Calculated properties

YZrIn2 (Fm-3m) by r2SCAN+D3(BJ)-ATM → theoretical E_gap 0.00 eV
BaSrCu2As2 (P-3m1), lattice fixed to that of BaSrPt2As2 by r2SCAN → mean nearest-neighbour distance 2.788 angstrom, ⟨dNN⟩ (Cu site, 3-fold coordination) 2.480 angstrom
K2BaO2 (P-3m1) by PBEsol → incompressibility 27 GPa
LiRuF6 (P312) by MACE-MPA-0 (machine-learned potential) (remark: without LO-TO splitting) → highest optical phonon frequency at Γ 619 1/cm
Mg4NbBiN6 (Cm) by r2SCAN → atomic volume 13.8 Å^3/atom
tantalum monoxide (R-3m) by vdW-DF2 → atomic volume 12.0 Å^3/atom; vs observed: TaO (Fm-3m): volume 10.50 Å³/atom (diffraction)
Lu4Te3S3 (Pm) by HSE06 → atomic volume 29.4 Å^3/atom
InAl3N3P (P3m1) by PBEsol → frequency of the lowest Γ-point optical mode (negative values denote imaginary frequencies) 84.00 1/cm